{"formula": "V6CrRu", "sg": "Cmmm, orthorhombic", "case": "at 20 GPa", "xc": "DFT-HSE06", "calculated energy gap [eV]": 0.00}
{"formula": "Hf2Zr2C3O", "sg": "R-3m, rhombohedral", "case": "at 10 GPa", "xc": "DFT-HSE06", "calculated energy gap [eV]": 0.00}
{"formula": "ZrCo3Ge2Si2", "sg": "Pm, monoclinic", "xc": "HSE03+SOC", "calculated energy gap [eV]": 0.00}
{"formula": "In4GaP4As", "sg": "R3m, rhombohedral", "xc": "DFT-HSE06", "calculated energy gap [eV]": 0.90}
{"formula": "SrH2S2", "sg": "P-3m1", "xc": "DFT-HSE06", "calculated energy gap [eV]": 4.57}
{"formula": "C13H10N4O5", "sg": "C2", "xc": "HSE06+D3(BJ)", "calculated energy gap [eV]": 2.87}
{"formula": "ditantalum pentoxide (Ta2O5)", "sg": "C2/m, monoclinic", "case": "+3% shear strain between [001] and [010]", "xc": "DFT-HSE06", "calculated energy gap [eV]": 4.72, "experiment": "unstrained Ta2O5 (phase not stated): band gap = 4.0 eV"}
{"formula": "vanadium tribromide (VBr3)", "sg": "C2/m, monoclinic", "case": "spins alternating (001) planes", "xc": "HSE06+D3(BJ)", "calculated energy gap [eV]": 2.25}
{"formula": "CsCl-type ruthenium monoaluminide", "case": "+1.6% biaxial strain in the (110) plane, other dimensions held", "xc": "DFT-HSE06", "calculated energy gap [eV]": 0.00, "experiment": "unstrained RuAl (Pm-3m): band gap = 0 eV (metallic, no gap)"}
{"formula": "AlB3As4", "sg": "R3m, rhombohedral", "xc": "HSE12", "calculated energy gap [eV]": 0.91}
{"formula": "LaCo2Zn2", "sg": "I4/mmm", "case": "on the lattice of LaPt2Zn2", "xc": "LAK", "calculated energy gap [eV]": 0.00}
{"formula": "lutetium oxide iodide (LuOI)", "sg": "P4/nmm, tetragonal", "case": "on the lattice of NpOI", "xc": "r2SCAN+D3(BJ)", "calculated energy gap [eV]": 3.59}
{"formula": "CoPtPdSi3", "sg": "P4mm", "case": "at 5 GPa", "xc": "AM05", "calculated energy gap [eV]": 0.00}
{"formula": "RuAgF6", "sg": "R-3", "xc": "DFT-HSE06", "calculated energy gap [eV]": 2.42}
{"formula": "H2TeNF5", "sg": "P2_1, monoclinic", "xc": "r2SCAN+D3(BJ)", "calculated energy gap [eV]": 3.38}
{"formula": "NCl", "sg": "F-43m, cubic", "xc": "DFT-HSE06", "calculated energy gap [eV]": 0.00}
{"formula": "Ta3W", "sg": "Immm", "xc": "MGGAC", "calculated energy gap [eV]": 0.00}
{"formula": "TaSiC2", "sg": "P3m1, trigonal", "case": "+1.6% biaxial strain in the (0001) plane", "xc": "rev-vdW-DF2", "calculated energy gap [eV]": 0.00}
{"formula": "Ca3In3Sn2VO14", "sg": "P321", "xc": "BLYP", "calculated energy gap [eV]": 1.53}
{"formula": "Y4CoNi3Sn2", "sg": "Cm, monoclinic", "xc": "DFT-HSE06", "calculated energy gap [eV]": 0.00}
{"formula": "C6H6F8O6", "sg": "C2/c, monoclinic", "case": "at 4 GPa", "xc": "HSE06+D3(BJ)", "calculated energy gap [eV]": 6.46}
{"formula": "TiSHI", "sg": "R3m, rhombohedral", "xc": "DFT (LDA)", "calculated energy gap [eV]": 0.68}
{"formula": "Cs2KRbMg2Cd2Sb4", "sg": "Fmm2, orthorhombic", "case": "+2.4% uniaxial strain along [100], other dimensions held", "xc": "DFT-HSE06", "calculated energy gap [eV]": 0.73}
{"formula": "Ni5GaAs", "sg": "P4/mmm, tetragonal", "xc": "LAK", "calculated energy gap [eV]": 0.00}
{"formula": "ZrSi4C5", "sg": "P3m1, trigonal", "xc": "HSE12", "calculated energy gap [eV]": 1.88}
{"formula": "C10H8I2N2Pt", "sg": "C2/c", "case": "at 2 GPa", "xc": "DD-r2SCANH", "calculated energy gap [eV]": 3.15}
{"formula": "Zr5W3", "sg": "P4/mmm, tetragonal", "xc": "DFT-PBEsol", "calculated energy gap [eV]": 0.00}
{"formula": "MgZnHg2Te4", "sg": "I-42m, tetragonal", "case": "+1% biaxial strain in the (001) plane", "xc": "TPSSh", "calculated energy gap [eV]": 1.04}
{"formula": "silicon(IV) oxide (SiO2)", "sg": "P1, triclinic", "xc": "LC-ωPBE", "calculated energy gap [eV]": 13.23, "experiment": "SiO2 (amorphous, fused silica): band gap = 8.9 eV"}
{"formula": "NbW2MoS8", "sg": "P3m1, trigonal", "case": "-1.2% uniaxial strain along [1-100]", "xc": "rev-vdW-DF2", "calculated energy gap [eV]": 0.00}
{"formula": "Ba2PbZr3O9", "sg": "C2, monoclinic", "case": "+1.2% biaxial strain in the (100) plane", "xc": "DFT-HSE06", "calculated energy gap [eV]": 4.72}
{"formula": "manganese fluorotitanate (MnTiF6)", "sg": "P-1, triclinic", "case": "-3% biaxial strain in the (010) plane", "xc": "GW (G₀W₀@r2SCAN)", "calculated energy gap [eV]": 4.34}